Simulation summary

Task: estimate the r2SCAN result for HfGeTiO₆ (No. 44).
Answer: crystallographic density Dx 7.539 g/cm³, mean distance to the closest neighbouring atom 2.030 Å, a-axis length 3.530 Å, b 4.875 Å, length of lattice vector c 10.11 Å and avg. NN distance at the Ge site (8 neighbors) 2.072 Å

Q: What does r2SCAN give for CSiO₄ (No. 187)?
A: The electron band mass is 0.68 m_e.

Task: estimate the PET-OMAD-S (machine-learned potential) result for NaBi₂ (No. 227).
Answer: V/N 33 Å³/atom

Task: estimate the r2SCAN result for InGa₂As₂Sb (No. 44).
Answer: V/N 27 Å³/atom

Q: What does rVV10 give for W4S3Te5 (P3m1) (remark: without LO-TO splitting)?
A: The top zone-centre optical mode is 367 cm⁻¹.

Task: estimate the PBEsol result for ordered Sb₀.₅P₀.₅AsAl (No. 8).
Answer: avg. NN distance at the Sb site (4 neighbors) 2.816 Å

Task: estimate the HSE06@PBE result for AlB₅N₆ (No. 8).
Answer: calculated minimum direct band gap 4.290 eV

Q: What does PBEsol give for W₃MnCo₄P₄ (No. 6)?
A: The formation energy per atom is -0.6 eV/atom.

Task: estimate the r2SCAN result for Pb₄CdSe₃Te₂ (No. 8).
Answer: harmonic average of the effective mass of holes over crystal directions 0.284 m_e

Task: estimate the LDA result for ordered Ga₀.₅Al₁.₅O₃ (No. 146).
Answer: calculated bandgap energy 4.8 eV
When Ga0.5Al1.5O3 (alloy, R-3c) is measured, the band gap is 7.88 eV (film, XPS energy-loss onset).

Task: estimate the LDA result for SbNbS₄ (No. 65).
Answer: a-axis length 8.516 Å, b 8.554 Å, length of lattice vector c 3.625 Å, crystallographic density Dx 4.313 g/cm³ and mean distance to the closest neighbouring atom 2.446 Å

Q: What does r2SCAN give for tiemannite (mercuric selenide) (+2.4% (111) biaxial strain, out-of-plane dimension fixed)?
A: The elastic strain energy is 11.44 meV/atom and the direction-averaged in-plane stress σip (positive for tension) is 2.460 GPa.

Q: What does PET-MAD-S 1.6 (machine-learned potential) give for TaNb₂C₃ (No. 187)?
A: The V/N is 13 Å³/atom.

Q: What does PET-OMat-S (machine-learned potential) give for TlMnF3 (Pm-3m) (+2.25% uniaxial strain along [001])?
A: The V/N is 16 Å³/atom.

Task: estimate the PBE result for ordered Ge₀.₅Si₂.₅N₄ (No. 6).
Answer: harmonic average of the effective mass of holes over crystal directions 1.103 m_e

Task: estimate the PBEsol result for HfSi (hafnium monosilicide) (No. 62) (in the TiSi lattice).
Answer: mean distance to the closest neighbouring atom 2.452 Å and avg. NN distance at the Hf site (7 neighbors) 2.606 Å